DFT results

DFT (PBEsol) run on hexagonal CaTaTe3 in P6_3/mmc, with the lattice vectors of SrTaTe3 finished: electronic DOS in a window of about ±0.2 eV centered on the Fermi energy = 0.495 states/eV per atom
DFT (PBE) run on rhombohedral HfTi3NbN5 in R3m, biaxially strained by +0.5% in the (0001) plane finished: electronic DOS in a window of about ±0.2 eV centered on the Fermi energy = 0.420 states/eV per atom, strain energy = 0.686 meV per atom, average in-plane stress (σxx + σyy)/2 (tensile > 0) = 2.323 GPa
DFT (PBEsol) run on CsCl-type RhMg in Pm-3m finished: electronic DOS in a window of about ±0.2 eV centered on the Fermi energy = 0.636 states/eV per atom
DFT (PBEsol) run on rhombohedral WZrC2 in R-3m, with the lattice vectors of WTiC2 finished: electronic DOS in a window of about ±0.2 eV centered on the Fermi energy = 0.251 states/eV per atom, mean Fermi velocity ⟨vF⟩ = 6.857 10⁵ m/s
DFT (LDA) run on CoCu in P-6m2, +1.5% biaxial strain in the (10-10) plane finished: electronic DOS in a window of about ±0.2 eV centered on the Fermi energy = 1.166 states/eV per atom, mean Fermi velocity ⟨vF⟩ = 2.801 10⁵ m/s, spin polarisation of the electronic states near the Fermi level = -64.94 %, largest atomic spin magnetic moment = 1.434 μB, strain energy = 4.613 meV per atom, average in-plane stress (σxx + σyy)/2 (tensile > 0) = 4.737 GPa
DFT (LDA) run on monoclinic BiMnTe3 in C2/m finished: electronic DOS in a window of about ±0.2 eV centered on the Fermi energy = 0.356 states/eV per atom, largest atomic spin magnetic moment = 2.753 μB
DFT (PBEsol) run on rhombohedral HgNO3 in R3m finished: electronic DOS in a window of about ±0.2 eV centered on the Fermi energy = 0.231 states/eV per atom, G_VRH = 5.58 GPa, E_VRH = 15.74 GPa, elastic stiffness constant C11 = 57.94 GPa, elastic stiffness constant C12 = 40.23 GPa, elastic stiffness constant C13 = 18.74 GPa
DFT (LDA) run on cubic Nb in Im-3m, at p = 12 GPa finished: electronic DOS in a window of about ±0.2 eV centered on the Fermi energy = 1.371 states/eV per atom, mean Fermi velocity ⟨vF⟩ = 6.076 10⁵ m/s, direction-averaged ωp = 10.19 eV, ⟨ρλ⟩ (orientational average) = 3.579 10⁻¹⁶ Ω m²; vs experiment: Nb (Im-3m) at ambient pressure: plasma energy = 7.91 eV (from infrared Drude fit, optical), product of resistivity and mean free path = 3.72 10⁻¹⁶ Ω m² (the material constant of Mayadas et al.)